compound  symmetry  case  experiment  theory  remark  result
Cd₃ZnO₄  #6  -  Cd3ZnO4 (alloy, Fm-3m): optical gap 2.8 eV  HSE06  -  calculated minimum direct band gap 1.290 eV
CaTiO₃  #161  -  CaTiO3 (orthorhombic perovskite, Pnma): smallest direct gap 3.5 eV (Gamma-Gamma, approximate)  HSE06  -  calculated minimum direct band gap 4.501 eV
MgSiAsP  #24  -  -  WC  -  calculated minimum direct band gap 1.149 eV
Li₂AlIrO₄  #10  +1% biaxial strain in the (100) plane  -  HSE06  -  calculated minimum direct band gap 3.652 eV
Be₅Pt  #216  -  -  rSCAN  -  calculated minimum direct band gap 0.849 eV
Sc2AlN3  Immm  +3.6% uniaxial strain along [010]  -  HSE06  -  calculated minimum direct band gap 2.953 eV; strain energy per atom 11.08 meV/atom; axial stress under uniaxial loading (tensile positive) 9.071 GPa
VFe₄AlSi₂  #166  -  -  vdW-DF3-opt2  -  calculated minimum direct band gap 0.350 eV
powellite (CaMoO₄)  -  +1% uniaxial strain along [001]  unstrained CaMoO4 (tetragonal scheelite, I41/a): band gap 3.79 eV (powder, UV-vis diffuse reflectance)  DD-r2SCANH  -  calculated minimum direct band gap 6.108 eV
CaHOF  R3m  +1.6% biaxial strain in the (0001) plane, other dimensions held  -  HSE06  -  calculated minimum direct band gap 6.612 eV; strain energy per atom 3.013 meV/atom; half-trace of the in-plane stress tensor (compression negative) 2.102 GPa
Cd₄Hg₂Se₄TeS  #8  -  -  HSE06  -  calculated minimum direct band gap 0.683 eV
SrPdO3  C2/m  +1% biaxial strain in the (010) plane  -  r2SCAN  -  calculated minimum direct band gap 1.952 eV
AgCu₂PSe₄  #121  -  -  r2SCANh  -  calculated minimum direct band gap 1.271 eV
CsK₂Rb₂F₅  #12  -  -  optB88-vdW  -  calculated minimum direct band gap 5.816 eV
Sc₅GaN₆  #10  -  -  HSE06  -  calculated minimum direct band gap 1.353 eV
SnSi₅  #119  -1.5% uniaxial strain along [001]  -  GW (G0W0 from HSE06)  -  calculated minimum direct band gap 0.928 eV
Cu₂SiS₂Te  #44  at 12 GPa  -  HSEsol  -  calculated minimum direct band gap 1.902 eV
SnCdTe₂  #156  +1.5% biaxial strain in the (0001) plane  -  HSE06  -  calculated minimum direct band gap 0.408 eV
wurtzite BeO  P63mc  +5.4% shear strain between [0001] and [1-100]  unstrained BeO (wurtzite, P63mc): band gap 10.6 eV  r2SCAN  -  calculated minimum direct band gap 8.357 eV
KRhSe2  R3m  -  -  HSE06  -  calculated minimum direct band gap 1.987 eV
Cs₂TlIrCl₆  #225  -  -  HSE12  -  calculated minimum direct band gap 3.776 eV
KBiSe₂  #160  at 3 GPa  KBiSe2 (alloy, Fm-3m) at ambient pressure: band gap 0.84 eV (diffuse reflectance)  DD-RSH-CAM  -  calculated minimum direct band gap 2.254 eV
hexagonal GaP  -  -2.25% biaxial strain in the (11-20) plane  GaP (P63mc): band gap 2.19 eV (nanostructure, film, 10 K, photoluminescence excitation)  MGGAC  -  calculated minimum direct band gap 2.159 eV
Al₂B₂N₂SbAs  #8  -  -  HISS  doubtful  calculated minimum direct band gap 0.462 eV
ScTaO₄  #14  -  -  HSE12  -  calculated minimum direct band gap 4.590 eV
CsClF₆  #148  -  -  HSE06  -  calculated minimum direct band gap 4.759 eV
Fr2CuAgO4  Amm2  +3% uniaxial strain along [100]  -  MN12-L  -  calculated minimum direct band gap 1.614 eV
AlBN₂  #115  at 5 GPa  -  TASK  -  calculated minimum direct band gap 4.225 eV
hexagonal GaN  -  -  band gap 3.3 eV (0 K, direct)  HISS  -  calculated minimum direct band gap 4.231 eV
Ba4PbO5  I4  -  -  RS-DDH  -  calculated minimum direct band gap 4.314 eV
TlTaF₆  #166  -  -  rVV10  -  calculated minimum direct band gap 4.803 eV
AuAlI4  I-4  -  -  N12  -  calculated minimum direct band gap 2.572 eV
Ag2In2SeS3  C2  +1.5% biaxial strain in the (001) plane, other dimensions held  -  evGW0@r2SCAN  -  calculated minimum direct band gap 1.154 eV